Simulation summary

Task: estimate the PET-MAD-S 1.6 (machine-learned potential) result for BaCaMg4Bi4 [Cmme].
Answer: V/N 31.1 A^3/atom

Q: What does DFT-LDA give for Fe2Si [P-3m1] (spins ferromagnetic)?
A: The net magnetic moment μ is 0.64 Bohr magnetons per atom.

Task: estimate the rVV10 result for Ca6Cl6O2S [#162].
Answer: compression modulus 31 GPa

Q: What does GGA-PBEsol give for Cl5MnSc [#15]?
A: The net magnetic moment μ is 0.71 Bohr magnetons per atom.

Q: What does GGA-PBEsol give for CsCl-type SbY [#221]?
A: The heat of formation is -0.87 eV/atom.
When SbY (NaCl type, Fm-3m) is measured, the formation enthalpy is -53 kcal/mol.

Q: What does PET-MAD-S 1.6 (machine-learned potential) give for AuIn2 [#62] (+1% (010) biaxial strain)?
A: The V/N is 22.7 A^3/atom.
Experiment gives unstrained AuIn2 (Fm-3m) a volume of 22.91 Å³/atom (diffraction).

Q: What does HSE give for Al4AsN2P [#160] (+3.6% (11-20) biaxial strain)?
A: The calculated energy band gap is 0.00 eV.

Q: What does r²SCAN give for Sc4In2GaN7 [I4mm] (+0.8% uniaxial strain along [001])?
A: The strain energy Es is 0.549 meV atom⁻¹ and the uniaxial stress (tension positive) is 2.056 GPa.